Calculated properties

We ran r²SCAN on NbTi2Mo3 (#38) and found that its volume is 16 Å³ per atom.
We ran HSE06 on Ni4NbWAl6 (#12) and found that its volume is 13 Å³ per atom.
We ran PET-MAD-S 1.6 (machine-learned potential) on SrWO3 (#221) and found that its volume is 13 Å³ per atom.
As measured, LiAlSi (F-43m) has a volume of 17.38 Å³/atom (diffraction). We ran LDA on half-Heusler LiAlSi and found that its volume is 17 Å³ per atom.
When Ba2SrZn2 (#164) is calculated with vdW-DF3-opt2, the volume is 37 Å³ per atom.
When SiSTe (#166) (biaxial ε∥ = +1.5%, (0001) plane) is calculated with rVV10, the volume is 24 Å³ per atom.
We ran AM05 on MgTiCuZn (F-43m) (+3% biaxial strain in the (110) plane) and found that its volume is 16 Å³ per atom.
When ZrFe5 (#216) is calculated with r²SCAN, the volume is 14 Å³ per atom.
When SrCaZnAs2 (Cmc21) (+1.6% biaxial strain in the (100) plane) is calculated with HSE06, the volume is 26 Å³ per atom.
We ran r²SCAN on Ge13C (#119) (biaxial ε∥ = +2%, (001) plane) and found that its volume is 22 Å³ per atom.
When YBrCl2 (#1) is calculated with r²SCAN+D3(BJ)-ATM, the volume is 32 Å³ per atom.
When BaV2PdO8 (#147) (biaxial ε∥ = -1%, (11-20) plane) is calculated with PBEsol, the volume is 14 Å³ per atom.
When Ge3Si11 (R3m) (+1.6% uniaxial strain along [1-100]) is calculated with GFN1-xTB (tight binding), the volume is 23 Å³ per atom.
When Na2InSbBr6 (R3) is calculated with PBEsol, the volume is 33 Å³ per atom.
When GaAs (F-43m) is measured, the volume is 22.59 Å³/atom (diffraction). When SC16 gallium arsenide (#205) is calculated with BEEF-vdW, the volume is 22 Å³ per atom.
When In3AlN2SbP (Cm) is calculated with optPBE-vdW, the volume is 22 Å³ per atom.
When BaCu2HfSe4 (#23) is calculated with r²SCAN, the volume is 27 Å³ per atom.
We ran HSE06 on CuAgZnSiSTe3 (#1) (biaxial ε∥ = +0.8%, (001) plane) and found that its volume is 26 Å³ per atom.
When ZnGa2SiAs4 (#121) (biaxial ε∥ = -2%, (100) plane) is calculated with HSE06, the volume is 22 Å³ per atom.
When Ta2Pb (#139) (biaxial ε∥ = -2.4%, (110) plane) is calculated with LDA, the volume is 19 Å³ per atom.
When SrCoO6I (#149) is calculated with HSE06, the volume is 13 Å³ per atom.
When ordered Mg0.5Cd0.5S0.5Te0.5 (#160) (biaxial ε∥ = +2%, (0001) plane) is calculated with PET-OMAD-S (machine-learned potential), the volume is 29 Å³ per atom.
When Mo2Al (#139) is calculated with rVV10, the volume is 16 Å³ per atom.
We ran MACE-MPA-0 (machine-learned potential) on Ba2NaO3 (#71) and found that its volume is 19 Å³ per atom.